First-principles data

PET-OMAD-S (machine-learned potential) gives ordered YSc0.5In0.5N2 (Cm) ((001)-plane biaxial strain: -2%) a volume of 12.8 Å³ per atom. DFT-LDA gives SiGe3 (P3m1) a volume of 21.2 Å³ per atom. DFT (r2SCAN) gives Li2AuGa (F-43m) a volume of 14.7 Å³ per atom. In the lab, Li2AuGa (F-43m) shows a volume of 14.81 Å³/atom (diffraction). PET-OMat-S (machine-learned potential) predicts that SiMoN2 (P3m1) has a volume of 10.6 Å³ per atom. DFT (r2SCAN) predicts that BeMg2S2Se (P3m1) has a volume of 20.9 Å³ per atom. DFT-LDA predicts that Sn2HfGeSi2N8 (Pm) has a volume of 13.3 Å³ per atom. PET-OMat-S (machine-learned potential) gives ordered ScAl0.5Ga0.5O3 (R3) a volume of 10.6 Å³ per atom. DFT-LDA predicts that Li3SrAlTe4 (P-43m) has a volume of 29.7 Å³ per atom. PBE+U gives Ba3VO4F (I4/mcm) a volume of 17.8 Å³ per atom. PET-OMAD-S (machine-learned potential) predicts that SnSi7C8 (Pm) has a volume of 11.0 Å³ per atom. PET-OMat-S (machine-learned potential) gives ordered Hf0.5Zr1.5NbN3 (P3m1) ((0001)-plane biaxial strain: +1%) a volume of 11.8 Å³ per atom. MACE-MPA-0 (machine-learned potential) predicts that MnFeCo3Ni3 (P4mm) has a volume of 11.3 Å³ per atom.